DFT results

orthorhombic copper silver sulfide [Cmcm] / DFT (PBEsol) / volume: 17.6 Å³ per atom [observed: volume = 18.00 Å³/atom (diffraction)]
tetragonal SrAg2Si2(100) [I4/mmm], d_slab = 8.8 Å / vdW-DF-C09 / work function: 3.58 eV
monoclinic CdZnCl4 [C2/m], ultrathin sheet, 2-layer-thick film / PBEsol+D3(BJ) / cleavage energy: 0.34 J/m²
CrB-type vanadium monoboride(001), d_slab = 5.9 Å / DFT (r2SCAN) (remark: doubtful: it includes the strain energy of another functional's geometry) / surface energy: 4.03 J/m²